{"compound": "Sr2CaB6O12", "space_group": "R-3, #148", "system": "constrained to the Ba2CaB6O12 lattice", "method": "DFT-r2SCAN", "photon energy at which the absorption coefficient reaches 10 μm⁻¹ [eV]": 7.336, "reflectance at 589 nm [%]": 5.933, "real refractive index (589 nm)": 1.644, "extinction coefficient κ (λ = 589 nm)": 0.000, "real refractive index (193 nm)": 1.930, "extinction coefficient κ (λ = 193 nm)": 0.044}
{"compound": "C7H6Cl4N2O2", "space_group": "Cc, #9", "system": "P = 2 GPa", "method": "PET-OMat-S+D3(BJ) (machine-learned potential)", "atomic volume [Å^3/atom]": 11.8, "observed": "C7H6Cl4N2O2 (Cc) at ambient pressure: volume 13.28 Å³/atom (295 K, diffraction)"}
{"compound": "Ir2Pb5", "space_group": "C2/c, #15", "system": "constrained to the Ir2In5 lattice", "method": "HSE12s", "calculated band-gap energy [eV]": 0.00}
{"compound": "BaZrS4", "space_group": "C2/c", "system": "on the lattice of BaTiS4", "method": "GLLB-SC", "calculated direct band gap [eV]": 3.261}
{"compound": "UNiSb", "space_group": "P63/mmc, #194", "method": "DFT-HSE06", "remark": "doubtful: this method may have relaxed the cell to another structure than the given one", "mean density of states in a window of roughly ±0.2 eV centred on EF [states/eV per atom]": 0.539}
{"compound": "CdHg2Zn2Te5", "space_group": "R3m", "method": "r2SCAN+D3(BJ)", "hole eff. mass (directional harmonic avg.) [m_e]": 0.119}
{"compound": "CdBeSSe", "space_group": "R3m, #160", "method": "DFT-HSE06", "calculated direct band gap [eV]": 2.014}
{"compound": "Sc4AsSb2Bi", "space_group": "P2/m, #10", "method": "DFT-PBEsol", "heat of formation [eV atom⁻¹]": -0.99}
{"compound": "Mn2Au4Cu3", "space_group": "C2/m, #12", "method": "DFT-r2SCAN", "mean density of states in a window of roughly ±0.2 eV centred on EF [states/eV per atom]": 0.281, "spin polarization ratio near the Fermi energy [%]": -4.31, "max. atomic spin moment ms [μ_B]": 4.236}
{"compound": "Li4Ba2SrCaP4", "space_group": "C2/m", "system": "-1.5% uniaxial strain along [100]", "method": "DFT-r2SCAN", "calculated band-gap energy [eV]": 1.18}
{"compound": "A15 Nb3Ir", "method": "DFT (LDA)", "heat of formation [eV atom⁻¹]": -0.42}
{"compound": "LaBi2O4I", "space_group": "P4/mmm, #123", "method": "evGW@r2SCAN", "calculated direct band gap [eV]": 3.138}
{"compound": "Ga5P2As2Sb", "space_group": "R3m, #160", "method": "DFT (LDA)", "remark": "doubtful: it includes the strain energy of another functional's geometry", "heat of formation [eV atom⁻¹]": -0.26}
{"compound": "Bi6TeO12", "space_group": "R-3, #148", "method": "MS2", "hole eff. mass (directional harmonic avg.) [m_e]": 1.272}
{"compound": "chalcopyrite ZnSiP2", "space_group": "I-42d, #122", "method": "evGW0@r2SCAN", "calculated band-gap energy [eV]": 2.05, "observed": "band gap 2.1 eV (chalcopyrite, earlier experiments on single crystals)"}
{"compound": "SrAuSn3", "space_group": "I4mm, #107", "method": "DFT-r2SCAN", "calculated band-gap energy [eV]": 0.00}
{"compound": "NbW2", "space_group": "Fd-3m", "system": "on the lattice of ZrW2", "method": "PET-OMAD-S (machine-learned potential)", "isotropic shear modulus μ (Hill approximation) [GPa]": 77.06, "Young's modulus E in the Hill approximation [GPa]": 205.1, "elastic stiffness c11 [GPa]": 288.7, "elastic stiffness c12 [GPa]": 158.4, "elastic stiffness c44 [GPa]": 86.22, "VRH Poisson's ratio": 0.331}
{"compound": "Ti2Si2O7", "space_group": "C2/m, #12", "method": "DFT-PBEsol", "net magnetic moment μ [μB/atom]": 0.18}
{"compound": "Sc2Ir3Pb2", "space_group": "R3m, #160", "method": "DFT-HSE06", "calculated band-gap energy [eV]": 0.00}
{"compound": "Ag7AuGa2Sb", "space_group": "Cm, #8", "method": "MACE-MPA-0 (machine-learned potential)", "atomic volume [Å^3/atom]": 18.5}
{"compound": "Ag4Sn3Se8", "space_group": "R-3m, #166", "system": "under biaxial strain of -2.4% in the (11-20) plane", "method": "DFT-HSE06", "mean density of states in a window of roughly ±0.4 eV centred on EF [states/eV per atom]": 0.136}
{"compound": "CaLaSe2", "space_group": "P4/mmm, #123", "system": "under biaxial strain of +0.75% in the (001) plane", "method": "PBEsol+SOC", "mean density of states in a window of roughly ±0.2 eV centred on EF [states/eV per atom]": 0.355, "mean Fermi speed [10⁵ m/s]": 6.798, "elastic strain energy [meV/atom]": 1.565, "half-trace of the in-plane stress tensor (compression negative) [GPa]": 1.246}
{"compound": "Mn6Te5S", "space_group": "R3", "system": "+0.8% uniaxial strain along [11-20]", "method": "r2SCAN+rVV10", "net magnetic moment μ [μB/atom]": 0.00}
{"compound": "BaLaKS3", "space_group": "Cmcm, #63", "method": "DFT-r2SCAN", "remark": "doubtful: the cell's symmetry or starting geometry may have kept it from a lower structure", "mass per unit volume [g/cc]": 2.144, "average nearest-neighbor distance [Å]": 2.965, "unit-cell parameter a [Å]": 4.426, "b [Å]": 23.94, "c-axis length [Å]": 12.04, "average of the 4 shortest interatomic distances from the K site [Å]": 3.135}
{"compound": "Ca5Cd4Sn", "space_group": "P4/mmm, #123", "system": "constrained to the Ca5In4Sn lattice", "method": "DFT-r2SCAN", "average nearest-neighbor distance [Å]": 3.319, "average of the 14 shortest interatomic distances from the Cd site [Å]": 3.543}
{"compound": "FeAg2CuO4", "space_group": "P2/m, #10", "method": "DFT-r2SCAN", "remark": "doubtful: it includes the strain energy of another functional's geometry", "heat of formation [eV atom⁻¹]": -0.80}
{"compound": "BaVO3", "space_group": "Pm-3m", "system": "-1.5% uniaxial strain along [111]", "method": "DFT-PBEsol", "atomic volume [Å^3/atom]": 11.7}
{"compound": "Cd3Dy", "space_group": "I4/mmm, #139", "system": "+2.4% axial strain in the [110] direction", "method": "DFT-PBEsol", "unit-cell parameter a [Å]": 5.057, "c-axis length [Å]": 6.975, "mass per unit volume [g/cc]": 9.310, "average nearest-neighbor distance [Å]": 3.071, "smallest first-neighbour distance of dysprosium [Å]": 3.071, "maximum distance from Dy to its first-shell neighbors [Å]": 3.071}
{"compound": "PdAu2Sn4", "space_group": "R-3m, #166", "system": "constrained to the PdCu2Sn4 lattice", "method": "DFT-r2SCAN", "calculated band-gap energy [eV]": 0.00}
{"compound": "C4H4N8O2", "space_group": "P21/c, #14", "system": "P = 3 GPa", "method": "PET-OMAD-S+D3(BJ) (machine-learned potential)", "remark": "without LO-TO splitting", "maximum zone-center phonon frequency (no LO-TO splitting) [cm^-1]": 3205}
{"compound": "Cd3Zn2S3Te2", "space_group": "I-4m2, #119", "method": "PBEsol+D3", "remark": "doubtful", "hole eff. mass (directional harmonic avg.) [m_e]": 0.249}
{"compound": "ZnTiPt6", "space_group": "P4/mmm, #123", "method": "DFT-r2SCAN", "mass per unit volume [g/cc]": 17.86, "average nearest-neighbor distance [Å]": 2.750, "unit-cell parameter a [Å]": 3.920, "c-axis length [Å]": 7.771, "average of the 12 shortest interatomic distances from the Zn site [Å]": 2.775}